At the r²SCAN+D3(BJ) level, Ba5Mg in C2/m shows a V/N of 56.1 Å³/atom.
According to r²SCAN, Hf5In in P-62m has a V/N of 22.0 Å³/atom.
At the r²SCAN level, ordered Nb3Mo0.25W0.75 in I4/mmm shows a V/N of 17.3 Å³/atom.
According to r²SCAN, Zr3Ti3GeSi2 in P-62m has a V/N of 17.8 Å³/atom.
According to PBEsol, Ta2NbGaN in Cmc21 has a V/N of 14.1 Å³/atom.
According to PET-MAD-S 1.6+D3(BJ) (machine-learned potential), TeAsCl in P3m1 has a V/N of 26.7 Å³/atom.
At the PBEsol level, Si4C in I41/amd shows a V/N of 15.6 Å³/atom.
At the PET-OMat-S (machine-learned potential) level, MnTiO3 in Pnma (remark: not the ground state) shows a V/N of 10.6 Å³/atom. Experimentally, MnTiO3 (R-3) has a volume of 10.89 Å³/atom (diffraction).